VFeIrNi intermetallic (space group Pmmm, No. 47), +0.5% (001) biaxial strain by DFT-LDA (remark: doubtful) → magnetic moment 0.39 μB/atom
Fe<sub>8</sub>P<sub>2</sub>Sb<sub>5</sub>As (space group Cm, No. 8) by GGA-PBEsol (remark: doubtful) → magnetic moment 0.12 μB/atom
MnS2 (space group P-3m1), +3.6% biaxial strain in the (0001) plane, other dimensions held by rev-vdW-DF2+SOC → magnetic moment 0.97 μB/atom
Ni<sub>6</sub>ZnPb intermetallic (space group P-6m2, No. 187) by r²SCAN → magnetic moment 0.21 μB/atom
CoPd<sub>2</sub>Ni<sub>9</sub> intermetallic (space group I4/mmm, No. 139), 56% unlike-species pairs, I4/mmm ordering by r²SCAN → magnetic moment 0.79 μB/atom
Mn<sub>2</sub>InN (manganese indium nitride) (space group P6<sub>3</sub>/mmc, No. 194) by GGA-PBEsol (remark: not the ground state) → magnetic moment 0.81 μB/atom
UPtSn intermetallic (space group P-62m, No. 189) by GGA-PBEsol → magnetic moment 0.88 μB/atom
CoPtPd<sub>2</sub> intermetallic (space group I-4m2, No. 119) by WC → magnetic moment 0.73 μB/atom
Mo<sub>3</sub>Pt<sub>12</sub>Al intermetallic (space group P4/mmm, No. 123), lattice parameters set to Cr<sub>3</sub>Pt<sub>12</sub>Al values by GGA-PBEsol → magnetic moment 0.24 μB/atom
Hf<sub>3</sub>TiFe<sub>2</sub> intermetallic (space group Amm2, No. 38) by rVV10 → magnetic moment 0.14 μB/atom
SmSnO (samarium tin oxide) (space group P4/nmm, No. 129) by HSE → magnetic moment 1.68 μB/atom
FeGaO<sub>4</sub> (iron gallium oxide) (space group I4<sub>1</sub>md, No. 109), +0.8% (001) biaxial strain by r²SCAN → magnetic moment 0.00 μB/atom
UCuAs<sub>2</sub> (uranium copper arsenide) (space group P4/nmm, No. 129), +1% (001) biaxial strain by r²SCAN → magnetic moment 0.61 μB/atom [observed: unstrained UCuAs2 (P4/nmm): saturation moment per atom = 0.3175 μB (single crystal, magnetisation)]
Mg<sub>4</sub>MnSe<sub>4</sub>Te (space group I-4, No. 82) by TM → magnetic moment 0.50 μB/atom
HoY<sub>2</sub>O<sub>4</sub>I (space group P4/mmm, No. 123) by mBEEF → magnetic moment 0.50 μB/atom
RuAgF<sub>6</sub> (ruthenium silver fluoride) (space group R-3, No. 148), uniaxially strained by +2.4% along [0001], zero transverse strain by SCAN (remark: doubtful: the run may have ended in a false, metastable or unconverged electronic or spin state) → magnetic moment 0.06 μB/atom
CrNiF<sub>6</sub> (chromium nickel fluoride) (space group R-3, No. 148), -1% (0001) biaxial strain by LDA+U → magnetic moment 0.00 μB/atom
Sr2UCu2S5 (space group C2/m), +3% shear strain between [001] and [010] by optPBE-vdW → magnetic moment 0.20 μB/atom
Ti4CoCu8Al3 (space group P4/mmm), at 12 GPa by HSE (remark: doubtful: the cell isn't fully relaxed) → magnetic moment 0.37 μB/atom
Ca<sub>2</sub>RuZnO<sub>6</sub> (calcium ruthenium zinc oxide) (space group I4/m, No. 87) by r²SCAN → magnetic moment 0.20 μB/atom
PuSe<sub>2</sub> (plutonium diselenide) (space group P4/nmm, No. 129), +1% (001) biaxial strain by DFT-LDA → magnetic moment 1.64 μB/atom
VMoFe intermetallic (space group P4/nmm, No. 129), lattice parameters set to VCrFe values by DFT-LDA → magnetic moment 0.33 μB/atom
TbRu4Au (space group F-43m), using the TbMn4Au cell parameters by GGA-PBEsol → magnetic moment 0.90 μB/atom
Mn<sub>2</sub>Co<sub>3</sub>Si (manganese cobalt silicide) (space group P6<sub>3</sub>/mmc, No. 194) by rMS-RPBEl → magnetic moment 1.98 μB/atom
NaLi2CrO4 (space group I-42m), at 7.5 GPa by GGA-PBEsol → magnetic moment 0.12 μB/atom
Al2CuInO5 (space group P3m1) by HSE (remark: doubtful: the k-mesh, or the interpolation on it, may be too coarse) → magnetic moment 0.01 μB/atom
Mn<sub>2</sub>Fe<sub>2</sub>Pd<sub>3</sub> intermetallic (space group Imm2, No. 44), sheared by +2.25% between the [100] and [010] axes by HSE → magnetic moment 2.05 μB/atom
CrFe<sub>3</sub> intermetallic (space group R-3m, No. 166) by GGA-PBEsol → magnetic moment 1.41 μB/atom
Co<sub>2</sub>Ni<sub>2</sub>Cu intermetallic (space group R3m, No. 160) by GGA-PBEsol → magnetic moment 0.86 μB/atom
In<sub>2</sub>PbMnCl<sub>6</sub> (indium lead manganese chloride) (space group R-3, No. 148) by MS2 → magnetic moment 0.50 μB/atom
Ni<sub>3</sub>Si (trinickel silicide) (space group Fm-3m, No. 225), lattice parameters set to Mn<sub>3</sub>Si values by GGA-PBEsol → magnetic moment 0.00 μB/atom
Mn2Fe3Pt5 (space group P4/mmm), on the lattice of Mn2Fe3Ni5 by GGA-PBEsol (remark: doubtful) → magnetic moment 0.41 μB/atom